DFT results

Within DFT (r2SCAN), K2O2 [Cmce, No. 64] is found to have a mass per unit volume of 2.44 g cm⁻³, an energy relative to competing phases of -91 meV per atom and a cohesive energy of 3.03 eV/atom. Measurements on it find a density of 2.4 g/cm³.
Within r²SCAN+rVV10, HfZrSe3S3 [Pm, No. 6] (remark: without LO-TO splitting) is found to have a highest optical phonon frequency at Γ of 411 cm^-1.
Within r²SCAN+rVV10, Cs2Na2TiTe4 [P4_2/mcm, No. 132] is found to have a total magnetic moment per atom of 0.00 μ_B/atom.
Within DFT (r2SCAN), TlPt2S3 [P-3m1, No. 164] is found to have a high-frequency dielectric constant of 12.23, a frequency of the softest optical mode at the Brillouin-zone center of 44 cm^-1 and a top of the phonon spectrum at Γ with the LO–TO correction applied of 352 cm^-1.
Cs11Lu5W12O49 [R3m] was studied in DFT (r2SCAN), where its calculated band-gap energy equals 2.82 eV.
Rb2ZrO3 [Cmcm, No. 63] (start: r²SCAN) was studied in G₀W₀@r²SCAN, where its minimum direct G0W0 band gap (r2SCAN starting point) equals 5.85 eV and its energy difference between the lowest direct and fundamental quasiparticle gaps (G₀W₀, r²SCAN starting point) equals 0.04 eV.
Sc2TaMoC4 [P6_3/mmc, No. 194] was studied in DFT (r2SCAN), where its mass per unit volume equals 7.56 g cm⁻³, its energy relative to competing phases equals 3 meV per atom, its cohesive energy equals 7.15 eV/atom and its electronic density of states at the Fermi level N(EF) equals 0.44 per eV per atom.
Within DFT (r2SCAN), Lu3Ru2Ge3 [Cmcm] is found to have a calculated band-gap energy of 0.00 eV.
Na3AlBi2 [Ibam, No. 72] was studied in r²SCAN+rVV10, where its mass per unit volume equals 4.91 g cm⁻³, its energy relative to competing phases equals 13 meV per atom and its cohesive energy equals 2.41 eV/atom.
Pb2SnF6 [Pmc2_1, No. 26] was studied in r²SCAN+rVV10 (remark: without LO-TO splitting), where its highest optical phonon frequency at Γ equals 451 cm^-1.
Tl2Cu2TiS4 [P4_2/mcm, No. 132] was studied in DFT (r2SCAN), where its heat of formation equals -0.83 eV/atom.
Within AMSET (r²SCAN's bands fitted to HSE06's, with spin-orbit coupling), Ba2ZnS3 [Pnma, No. 62] (temperature: 300, bands: hse06, carriers: holes, doping: 19) is found to have a p-type Seebeck coefficient S (10¹⁹ cm⁻³, 300 K, AMSET) of 309 μV K⁻¹.
ScPd2Be2Al [Cmmm, No. 65] was studied in linear response in PBEsol, where its electron-phonon mass enhancement parameter λ equals 0.61.
Within TASK, Ag3Ir(CN)6 [Im-3m] is found to have a calculated TASK lowest direct band gap minus fundamental band gap of 0.04 eV.
Within DFT (r2SCAN), BaAg6As2 [P4/mmm, No. 123] is found to have a plasma energy ħω_p (r2SCAN) of 4.45 eV, a r2SCAN resistivity of a square wire of width 8 nm at 300 K of 48.0 μΩ-cm, a phonon-limited resistivity at 77 K from the Ziman formula (r2SCAN) of 8.49 μΩ-cm, a phonon-limited temperature coefficient of resistivity α (r2SCAN, 300 K) of 0.339 % per K, a τ_Drude (300 K, r2SCAN) of 6.7 fs and a resistivity anisotropy ρ_max/ρ_min (r2SCAN) of 1.03.
Li2CdSnTe4 [I-4, No. 82] was studied in r²SCAN+rVV10, where its heat of formation equals -0.64 eV/atom.
CdTiS3 [I-42d, No. 122] was studied in r²SCAN with independent particles and HSE06's gap, where its high-frequency dielectric constant ε∞ in the independent-particle approximation equals 5.98, its Abbe coefficient equals 5.6, its difference in optical absorption threshold between polarizations equals 0.01 eV, its theoretical maximum solar cell efficiency for a film 500 nm thick equals 6.1 % and its α(589 nm) equals 0.00 per μm.
SrNbO2N [I4cm, No. 108] was studied in hybrid DFT (HSE06), where its calculated smallest direct gap equals 2.77 eV. Measurements on SrNbO2N (perovskite, I4/mcm) find a band gap of 1.8 eV (powder, UV-vis diffuse reflectance spectroscopy).
TcOsAl2 [P4/mmm, No. 123] was studied in DFT (PBEsol), where its calculated band-gap energy equals 0.00 eV.
Within DFT (r2SCAN), B31 MnP is found to have a total magnetic moment per atom of 0.00 μ_B/atom. When it is measured, the saturation moment per atom is 0.6 μB (low-temperature saturation value).
NaMo2S4 [C2/m] was studied in DFT (r2SCAN), where its heat of formation equals -1.02 eV/atom.
Within DFT (r2SCAN), NiAs-type VP [P6_3/mmc, No. 194] is found to have a mass per unit volume of 4.86 g cm⁻³, an energy relative to competing phases of -69 meV per atom, a cohesive energy of 4.95 eV/atom and an electronic density of states at the Fermi level N(EF) of 0.38 per eV per atom. Measurements on it find a density of 5 g/cm³ (X-ray).
NaAlMo2O8 [C2/c] was studied in hybrid DFT (HSE06), where its calculated smallest direct gap equals 5.43 eV. Experimentally, it has an optical gap of 4.5 eV (monoclinic, ceramic, diffuse reflectance).
Within DFT (r2SCAN), Ac2OsTe [R-3m, No. 166] is found to have a heat of formation of -0.68 eV/atom.
Within hybrid DFT (HSE06), Sr2UN3Br [P6_3/mmc, No. 194] is found to have a calculated smallest direct gap of 2.09 eV.
Tl5Se3 [R-3m, No. 166] was studied in PBEsol with the coupling to phonons, where its electronic heat capacity coefficient γel equals 8.99 mJ/(mol K²).
BiPa2SbO8 [I-4m2] was studied in DFT (r2SCAN), where its mass per unit volume equals 9.49 g cm⁻³, its energy relative to competing phases equals 62 meV per atom and its cohesive energy equals 6.13 eV/atom.
Within DFT (r2SCAN), tetradymite-type Sb2Te2S [R-3m] is found to have a cell volume per atom of 31.2 Å³ per atom.
Within r²SCAN+U, Li2VO3 [Fddd, No. 70] is found to have a total magnetic moment per atom of 0.00 μ_B/atom.
LaW2O6 [P4/mmm] was studied in DFT (r2SCAN), where its heat of formation equals -2.62 eV/atom.
Within DFT (r2SCAN), Ag2TaNbO6 [C2/m, No. 12] is found to have a heat of formation of -2.17 eV/atom.
Pb3V2O8 [C2/c, No. 15] was studied in r²SCAN+rVV10, where its mass per unit volume equals 7.27 g cm⁻³, its energy relative to competing phases equals -5 meV per atom and its cohesive energy equals 5.33 eV/atom.